compound & space group & case & measured & theory & remark & theoretical VBM–CBM gap [eV] \\
\hline
MgS$_{2}$ & R$\bar{3}$m & initialized in the C2/m phase & - & LDA (VWN) & - & 0.80 \\
TiMnO$_{3}$ & Imma & - & - & DFT-LDA & not the ground state; doubtful: the gap is so narrow that the bands may be crossed or inverted & 0.14 \\
chalcopyrite AlAgSe$_{2}$ & I$\bar{4}$2d & +1.5% biaxial strain parallel to (110) & unstrained AlAgSe2 (I-42d): band gap 2.55 eV & PBE+D3(BJ) & - & 1.19 \\
SnTiS$_{4}$ & I$\bar{4}$ & - & - & GW (G0W0 from PBE) & - & 2.08 \\
hexagonal VB$_{2}$ & - & -1% biaxial strain parallel to (0001) & unstrained VB2 (P6/mmm): band gap 0 eV (a metal, no gap) & r²SCAN & - & 0.00 \\
CsRbIn2BrCl5 & Imm2 & - & - & HSE06@PBE & - & 1.74 \\
Ti$_{2}$GeO$_{6}$ & C222 & - & - & HSE & - & 5.24 \\
spinel Ga$_{2}$CdO$_{4}$ & Fd$\bar{3}$m & +1% biaxial strain parallel to (001) & unstrained Ga2CdO4 (Fd-3m): band gap 3.5 eV (powder, diffuse reflectance) & HSE06@PBE & - & 3.23 \\
ordered Hf$_{0.5}$Zr$_{0.5}$O$_{2}$ & P$\bar{4}$m2 & uniaxial strain ε = +3% along [110] & - & GW (G0W0 from PBE) & - & 5.49 \\
Zr$_{2}$SrBaO$_{6}$ & Cmmm & - & - & PBE0@PBE & - & 5.71 \\
ordered Ge$_{0.25}$Si$_{0.75}$ & P3m1 & +2.4% biaxial strain parallel to (0001) & - & GW (G0W0 from PBE) & - & 0.74 \\
CdHgSTe & P3m1 & - & - & HSE03 & - & 0.20 \\
rutile VO$_{2}$ & P4$_{2}$/mnm & uniaxial strain ∥ [001]: -3.6%, transverse dimensions constant & unstrained VO2 (monoclinic M): band gap 0.7 eV (approximate, insulating low-temperature phase) & GGA-PBEsol & - & 0.00 \\
InBr & Cmcm & - & band gap 2.13 eV (an indirect exciton gap, at 2 K, by wavelength-modulated absorption, on a single crystal) & HSE06@PBE & - & 1.49 \\
ordered Ge$_{0.625}$Si$_{0.375}$ & P3m1 & - & - & r²SCAN & - & 0.46 \\
FeSi-type RuGe & - & - & band gap 0.15 eV (B20 cubic, ceramic, electrical resistivity) & GGA-PBEsol & doubtful: the gap is so narrow that the bands may be crossed or inverted & 0.14 \\
ordered AlP$_{0.5}$Sb$_{0.5}$ & R3m & - & - & HSE06+D3(BJ) & - & 1.02 \\
ordered NiGe$_{0.5}$Si$_{0.5}$ & Pmc2$_{1}$ & uniaxial strain ε = -1% along [010] & - & LDA (VWN) & - & 0.00 \\
GeSiCSn & P3m1 & uniaxial strain ε = +1.2% along [0001] & - & PBE+D3(BJ) & - & 0.00 \\
ordered In$_{0.75}$Ga$_{0.25}$P & Pmmm & pressure: 4.5 GPa & In0.75Ga0.25P (P63mc): band gap 1.6 eV (nanostructure, 10 K, photoluminescence assigned to band-to-band emission) & GGA-PBEsol & - & 0.00 \\
ZnC$_{2}$Se$_{2}$ & Pc & +2.4% biaxial strain parallel to (010) & - & PBE+D2 & - & 0.00 \\
TiSrO$_{3}$ & Amm2 & pressure: 6 GPa & TiSrO3 (perovskite) at ambient pressure: band gap 3.2 eV (indirect, approximate) & r²SCAN & - & 2.48 \\
Al3GaAs4 & P-43m & -1.5% biaxial strain in the (111) plane & unstrained Ga0.25Al0.75As (alloy, F-43m): band gap 2.0 eV (300 K, indirect, Schottky barrier photoresponse) & GW (G0W0 from PBEsol) & - & 1.73 \\
Fe$_{4}$MnV & P6$_{3}$mc & lattice parameters set to TaMnFe$_{4}$ values & - & GGA-PBEsol & doubtful & 0.00 \\
Mo2S2SeTe & P3m1 & - & - & HSE & - & 0.85 \\
ordered CdSe$_{0.5}$S$_{0.5}$ & P$\bar{4}$m2 & uniaxial strain ε = +1% along [100] & - & PBE0@PBE & - & 2.34 \\
pyrochlore Ti$_{2}$Yb$_{2}$O$_{7}$ & - & - & - & PBE0 & 4f levels left out & 5.01 \\
Al$_{2}$LuLaO$_{6}$ & P4/mmm & pressure: 7.5 GPa & - & HSE06@PBE & - & 4.98 \\
HgMgSeTe & P3m1 & - & - & HSEsol & - & 0.62 \\
Sc$_{2}$O$_{2}$S & P6$_{3}$/mmc & - & - & rSCAN & - & 2.39 \\
WZrLi$_{2}$O$_{6}$ & R3 & under biaxial strain of -1.5% in the (0001) plane, other dimensions fixed & - & HSE06@PBE & - & 5.11 \\
AlIn$_{2}$P$_{3}$ & P3m1 & - & - & HSE06@PBE & - & 1.87 \\